Computed values

* (110) L10 FePt surface in #123, film thickness 3.8 Å: AM05 electron work function 4.86 eV
* (110) cubic BaCl₂ surface, film thickness 10.3 Å: r2SCAN meta-GGA theoretical band-gap energy 5.54 eV
* SrNi2Ge2 in I4/mmm, (100) surface, 6.3 Å film: DFT (PBE) specific surface energy 0.99 J/m2
* ordered In₀.₅Al₀.₅P in #8: DFT-LDA unit cell dimension a 6.902 Å, b lattice parameter 3.985 Å, c 6.905 Å, ρ_calc 3.779 g/cm^3, mean nearest-neighbour (NN) spacing 2.394 Å, average bond length from P to its 4 closest atoms 2.442 Å
* (110) SnTiTe₄ surface in #74, film thickness 11.4 Å: PET-OMAD-S (machine-learned potential) specific surface energy 0.22 J/m2
* (110) NbN surface in #109, film thickness 6.1 Å: r2SCAN meta-GGA E_vac − E_CBM 2.63 eV
* GaInAl₂O₆ in #164, neutral V_{O} (next to 3 Al), 30-atom host supercell, chemical potentials taken from the elemental phases: DFT-LDA (remark: doubtful: it includes the strain energy of another functional's geometry) defect formation enthalpy ΔH_f 6.97 eV
* MoWGe₂Si₂ in #38, Hf_{W}, 25% Hf substitution: r2SCAN meta-GGA unit cell dimension a 4.642 Å, b lattice parameter 4.646 Å, c 8.076 Å, mean distance between the dopant and its 10 nearest neighbours 2.725 Å, per-atom volume change ΔV/V_0 2.174 %
* (112̄0) SnSi₂Ge₃ surface in #156, H-capped slab of thickness 4.1 Å: DFT (PBE) z_max − z_min of the non-H nuclei in the slab 2.195 Å, minimum pair distance r_min (H atoms omitted) 2.361 Å
* Co in Fm-3m: r2SCAN meta-GGA electronic DOS in a window of about ±0.2 eV centered on the Fermi energy 0.695 states/eV per atom, mean Fermi speed 5.239 10⁵ m/s, spin polarisation near the Fermi level -64.65 %, maximum site-projected spin moment 1.916 μ_B; vs measured: Co (cubic close-packed (fcc), nanocrystalline, Fm-3m): ordered moment 1.8 μB (film, 21.6 nm, for Co, 300 K, SQUID magnetometry)
* Al₃P₂As in #1, Se_{As} (site 1 of 2), substitution level 1/4: PBE+D3(BJ) (remark: doubtful) total spin moment m_s of the cell 0.281 μ_B, maximum site-projected spin moment 0.008 μ_B
* RhAuPb4 in I422: DFT (PBEsol) electronic DOS in a window of about ±0.2 eV centered on the Fermi energy 0.514 states/eV per atom
* GaIn₃Se₃S in #6, atomically thin sheet, 2 ML: PBE+D3 (remark: doubtful) VBM depth below vacuum 5.72 eV
* PbZrBa₂O₆ in #87: DFT-LDA average electron effective mass 0.37 m₀
* Mg2CdO3 in P-3m1, (10-10) surface, 8.1 Å film: DFT (PBE) electron work function 3.71 eV
* NaTaN2 in R-3m, neutral N vacancy, 28-atom cell, from the pure elements: r2SCAN meta-GGA defect formation enthalpy ΔH_f 3.50 eV
* (101̄0) SnLiNa₂ surface in #194, film thickness 4.3 Å: DFT (PBE) mean nearest-neighbour (NN) spacing 2.897 Å, slab thickness d between the centres of the outermost atoms 3.389 Å, minimum nearest-neighbour distance 2.674 Å
* Ga₄PAs₂Sb in #25: MACE-MPA-0 (machine-learned potential) mean atomic volume 24.3 Å³/atom
* (010) Ge₂NPO surface in #9, film thickness 12.4 Å: DFT (PBEsol) mean nearest-neighbour (NN) spacing 1.899 Å, slab thickness d between the centres of the outermost atoms 11.21 Å, minimum nearest-neighbour distance 1.755 Å
* CuNa₂F₄ in #14, neutral Oᵢ, 28-atom host supercell, chemical potentials taken from the elemental phases: DFT (PBEsol) defect formation enthalpy ΔH_f 1.75 eV
* 2H-WTe2 in P63/mmc, neutral Te interstitial, 24-atom cell, Te-rich: PET-OMat-S (machine-learned potential) (remark: doubtful: it includes the strain energy of another functional's geometry) defect formation enthalpy ΔH_f 4.08 eV
* WMoO4 in Cm, sheet, 2 layers: PBE+D3(BJ) VBM depth below vacuum 6.34 eV
* PtCuAl2 in P21: DFT (PBEsol) unit cell dimension a 4.729 Å, b lattice parameter 4.872 Å, c 4.823 Å, ρ_calc 9.344 g/cm^3, mean nearest-neighbour (NN) spacing 2.527 Å, lattice parameter β (conventional cell) 91.12 deg
* GaInO₃ in #148: HSE06@PBE theoretical band-gap energy 2.97 eV; vs measured: GaInO3 (β-Ga2O3 type, C2/m): band gap 3.3 eV (approximate)